compound  symmetry  system  observed  theory  remark  result
cubic Rb2Ba4O  F-43m, cubic  -  -  DFT (PBE)  -  heat of formation -0.6 eV atom⁻¹
CsRbYF5  C2221  -  -  r2SCAN, from the elastic constants  -  longitudinal sound velocity vl (polycrystalline average) 3.62 km s⁻¹; shear-wave speed in the polycrystal 1.84 km s⁻¹; Debye characteristic temperature from elastic data 224 K
HfTiRe2  Fm-3m  -  -  PET-OMAD  -  temperature derivative of pressure at constant volume and 300 K from a machine-learned interatomic potential 4.19 MPa/K
monoclinic LiMnBr4  P2_1/c, monoclinic  -  -  hybrid DFT (HSE06)  -  mean atomic volume 26 Å3/atom
tetragonal Mg6IrGe2H6  I4/mmm, tetragonal  -  -  DFT (r2SCAN)  -  electron-phonon resistivity at 300 K 33 μΩ cm
triclinic Cr2SeS2  P-1, triclinic  -  -  r2SCAN, averaged at 300 K  -  ⟨mh*⟩ 0.47 m0
rhombohedral LuAlO3 (LuAP)  R3c, rhombohedral  -  -  HSE06, on the structure from r2SCAN  -  optical dielectric constant ε∞ calculated with HSE06 3.70
monoclinic CuScCl4  Pc, monoclinic  -  -  r2SCAN+D4  -  mean atomic volume 23 Å3/atom
hexagonal Sc2Os3Al  P6_3/mmc, hexagonal  -  -  DFT (r2SCAN)  -  heat of formation -0.5 eV atom⁻¹
trigonal TiReTc  P3m1, trigonal  -  -  DFT (r2SCAN)  -  mean atomic volume 15 Å3/atom
orthorhombic Lu2YS4  Cmmm, orthorhombic  -  -  DFT (r2SCAN)  -  width of the transparency window above the lowest plasmon 1.57 eV; hyperbolic bandwidth 0.22 eV; C* value in CIELAB colour space 14; lightness L* 39; a* -3; b* value -13
AgPbMgF7  Imma  -  -  DFT (r2SCAN)  -  computed direct band gap 1.09 eV
LiBi(CO3)2  R-3  -  -  DFT (r2SCAN)  -  crystal density 5.09 g cm⁻³; energy relative to the most stable decomposition products 0 meV atom⁻¹; crystal binding energy relative to isolated atoms 5.22 eV atom⁻¹
monoclinic KI5O12  C2, monoclinic  -  -  DFT (r2SCAN)  -  mean atomic volume 17 Å3/atom
orthorhombic CsAlCl4 (cesium aluminum chloride)  Pnma, orthorhombic  -  -  r2SCAN+rVV10  -  crystal density 2.69 g cm⁻³; energy relative to the most stable decomposition products -51 meV atom⁻¹; crystal binding energy relative to isolated atoms 3.77 eV atom⁻¹
tetragonal TiTc2  I4/mmm, tetragonal  -  -  r2SCAN, from the Fermi surface  -  direction-averaged plasma frequency 5.64 eV
tetragonal SrS2 (strontium disulfide)  I4/mcm, tetragonal  -  SrS2 (C2/c): band gap 2.47 eV (nanostructure, diffuse reflectance)  DFT (r2SCAN)  -  computed band gap Eg 1.7 eV
orthorhombic YAlGeO5  Pbam, orthorhombic  -  -  DFT (r2SCAN)  -  hole effective mass in the heaviest direction 18.46 m0; splitting between the top two valence bands at the VBM 0.03 eV; minimum interband spacing to the next-higher band over near-edge electron states 0.46 eV; minimum splitting between the top two valence bands near the VBM 0.00 eV; splitting between the spin-up and spin-down conduction band minima 0.00 eV; energy separation between the VBM and the opposite-spin valence band edge 0.00 eV
tetragonal HfTiTc  I4mm, tetragonal  -  -  PBEsol with the coupling to phonons  -  linear specific heat coefficient 15.92 mJ/(mol K²)
RbBr2Cl  R3m  -  -  r2SCAN+rVV10 with independent particles and HSE06's gap, where absorption reaches 1 per μm  by direct transitions alone, 0.31 eV above the indirect gap  E(α = 1 μm⁻¹) 3.50 eV
orthorhombic SiP2  Pbam  -  SiP2 (Pa-3): volume 15.36 Å³/atom (diffraction)  DFT (r2SCAN)  -  mean atomic volume 22 Å3/atom
tetragonal BaMn2Sb2  I4/mmm, tetragonal  -  -  r2SCAN+rVV10  -  effective mass of electrons 0.35 m0
CsCl-type ScPt  -  wavelength: 633, thickness: 10  -  PBE, from the optical spectrum  -  ωp,intra 7.09 eV
SrNi3Ge2  P63/mmc  -  -  r2SCAN+rVV10  -  heat of formation -0.5 eV atom⁻¹
hexagonal RbAu5  P6/mmm, hexagonal  -  -  DFT (r2SCAN)  -  solar absorptance αs (flat surface) 42 %; quasi-static Q_LSPR (−ε1/ε2) at 633 nm 0.00; reflectance at 633 nm 47 %; visible light transmission (VLT) at 10 nm film thickness 36 %; reflectance difference between polarizations at 633 nm 46 points; ratio of the second-largest to the largest principal plasma energy 0.74
Cs2LuF5  Amm2  -  -  DFT (r2SCAN)  without LO-TO splitting  highest-frequency Γ mode without LO–TO splitting 439 cm⁻¹
orthorhombic BaAg2SnTe4  I222, orthorhombic  -  -  r2SCAN+rVV10  -  net spin moment 0.0 μB/atom
vacancy-ordered double perovskite Tl2ZrCl6  Fm-3m  -  -  DFT (r2SCAN)  -  high-frequency relative permittivity 3.66; frequency of the lowest-lying optical mode -37 cm⁻¹; highest zone-centre phonon wavenumber with the longitudinal-optical (LO) correction 343 cm⁻¹; refractive index for light polarised along the slowest principal axis 1.91; max. principal BEC of Zr 4.39 e
rhombohedral ScOCl (scandium oxychloride)  R-3m, rhombohedral  -  -  rev-vdW-DF2  -  mean atomic volume 16 Å3/atom
orthorhombic La3O3(BO3)  Pmn2_1, orthorhombic  -  -  DFT (r2SCAN)  -  net spin moment 0.0 μB/atom
cubic Li4MoRh6Sb6  Im-3m, cubic  -  -  a learned potential, at 300 K with vibrations, on a structure that the potential relaxed and DFT didn't  -  V(300 K) from an ML potential including phonons 17.82 Å3/atom
cubic AuSb  Fm-3m, cubic  -  -  DFT (r2SCAN)  -  crystal density 11.42 g cm⁻³; energy relative to the most stable decomposition products 25 meV atom⁻¹; DOS at the Fermi level 0.46 per eV per atom